formula; space group; case; theory; remark; result; experiment
Cu2AlBS4; C2; -; DSH; -; "onset of the high-absorption region (α ≥ 10/μm) 4.472 eV; reflectivity R(λ = 589 nm) 18.59 %; real refractive index (589 nm) 2.516; optical extinction coefficient at a wavelength of 589 nm 0.000; real refractive index (193 nm) 2.501; optical extinction coefficient at a wavelength of 193 nm 1.431"; -
Al₂TaO₄; Imma, #74; -; r²SCAN; -; "theoretical density 6.979 g/cc; average nearest-neighbour interatomic distance 1.875 angstrom; cell parameter a 5.474 angstrom; lattice parameter b 6.088 angstrom; unit-cell parameter c 8.536 angstrom; mean distance between the Al site and its first-shell neighbors 1.909 angstrom"; -
TlFeF6; R-3; -; PBEsol+DMFT; -; "maximum long-time d-shell magnetic moment in the paramagnetic phase 4.794 μ_B; max. d-shell μ_inst 4.813 μ_B"; -
aluminium niobate; P2/c, #13; -; B3LYP; -; theoretical VBM–CBM gap 5.07 eV; -
AlCo₃W₂; P4/mmm, #123; -; PBEsol; -; formation energy per atom -0.21 eV/atom; -
IrCo₅Ti₆; Immm, #71; -; HSE06; -; net spin moment 0.45 μB per atom; -
Cu₂Ni₂IrCo; C2/m, #12; -; PBEsol+SOC; -; net spin moment 0.46 μB per atom; -
GaAlSbAs; Pmm2; -; PBEsol+D3(BJ); -; theoretical minimum vertical band gap 0.391 eV; -
InPd₅Zr₄; P4/mmm, #123; -; r²SCAN; -; bulk modulus K 128 GPa; -
Au₄HfMg₃; P4/mmm, #123; -; HSE06; -; theoretical VBM–CBM gap 0.00 eV; -
SnZr₂La; Cmcm, #63; -; r2SCAN+SOC; -; average DOS within approximately ±0.2 eV of the Fermi level 0.917 states/eV per atom; -
gold diantimonide; Fm3̄m, #225; on the lattice of AuAl2; PET-OMAD-S (machine-learned potential); -; "C11 392.5 GPa; C12 312.1 GPa; C44 -1.74 GPa"; -
Cd₅S₄Se; I4/m, #87; +1% uniaxial strain along [001]; HSE03; -; "theoretical minimum vertical band gap 1.096 eV; median energy of optical transitions 5.136 eV"; -
Ge₂SSeTe₂; P2, #3; -; HSE06; -; "theoretical minimum vertical band gap 1.102 eV; median energy of optical transitions 4.435 eV"; -
ZrTi₂SeTe₅; P3m1, #156; on the lattice of Hf2ZrSeTe5; rev-vdW-DF2; -; theoretical VBM–CBM gap 0.00 eV; -
Zn2Pb3SnS6; P3m1; -; PBEsol; -; "theoretical density 6.709 g/cc; average nearest-neighbour interatomic distance 2.708 angstrom; cell parameter a 3.915 angstrom; avg. NN distance at the Zn site (6 neighbors) 2.634 angstrom"; -
Pb₆S₂SeTe₃; C2/m, #12; +0.75% biaxial strain in the (001) plane; r²SCAN; -; "cell parameter a 7.763 angstrom; lattice parameter b 13.44 angstrom; unit-cell parameter c 7.646 angstrom; theoretical density 7.826 g/cc; average nearest-neighbour interatomic distance 3.088 angstrom; shortest center-to-vertex distance in the Pb coordination polyhedron 3.034 angstrom"; -
Pb₄MgS₅; R3̄m, #166; -1% uniaxial strain along [11-20]; PBEsol; -; "strain energy E_s 0.507 meV/atom; uniaxial tensile stress (negative in compression) -0.642 GPa"; -
In₂Fe₅Cr; I4/mmm, #139; -; PBEsol; -; formation energy per atom 0.19 eV/atom; -
AgTi; R3̄m, #166; -; EAM (force field); -; V/N 17.7 A^3/atom; AgTi (P4/mmm): volume = 17.17 Å³/atom (diffraction)
Nb₂Sn₂PtS₁₀; P3̄m1, #164; -; r2SCAN+D3(BJ); -; "cell parameter a 3.525 angstrom; unit-cell parameter c 28.91 angstrom; theoretical density 5.012 g/cc; average nearest-neighbour interatomic distance 2.491 angstrom; shortest center-to-vertex distance in the Sn coordination polyhedron 2.533 angstrom; maximum distance from Sn to its first-shell neighbors 2.533 angstrom"; -
V₂B; I4/mcm, #140; at 20 GPa; LDA; -; average DOS within approximately ±0.2 eV of the Fermi level 0.570 states/eV per atom; -
SnZrPb₂O₆; P4/mmm, #123; -; PBEsol; -; V/N 13.8 A^3/atom; -
Cu2HgSiS2TeSe; P1; -; HSE06; -; formation energy per atom -0.40 eV/atom; -
AlGaCaSe₂TeS; P1, #1; -; PET-OMAD-S+D3(BJ) (machine-learned potential); -; V/N 24.4 A^3/atom; -
PbK₂F₂I₄; I4/mmm, #139; -; SevenNet-l3i5 (machine-learned potential); -; formation energy per atom -1.38 eV/atom; -
AuPSe₂; Pm, #6; -; rev-vdW-DF2; without LO-TO splitting; highest phonon wavenumber at q = 0 (without LO–TO splitting) 428 cm^-1; -
CoAlNb; P6₃/mmc, #194; on the lattice of NbRuCo; HSE12; doubtful: the cells may be in different spin or electronic states, so their differences needn't come from the stated change; net spin moment 0.53 μB per atom; -
MgBa₂N₆C₆O₆; R3̄, #148; -; r²SCAN; doubtful; m_h* (harmonic average over directions) 4.521 m_e; -
C2H8ClNOPb; P-1; -; G0W0+BSE; -; "ground-state direct-exciton binding energy 1.809 eV; lowest optically allowed excitonic transition energy 3.358 eV"; -
Rh₃CoSb₄P₄; P1, #1; -; r²SCAN; doubtful; m_h* (harmonic average over directions) 0.256 m_e; -
Ga₃InAs₃Sb; P3m1, #156; -; r²SCAN; -; "modulus of rigidity (Hill average) 35.04 GPa; modulus of elasticity (Hill average) 88.21 GPa; C11 109.4 GPa; C12 41.27 GPa; C13 27.72 GPa; C33 136.8 GPa"; -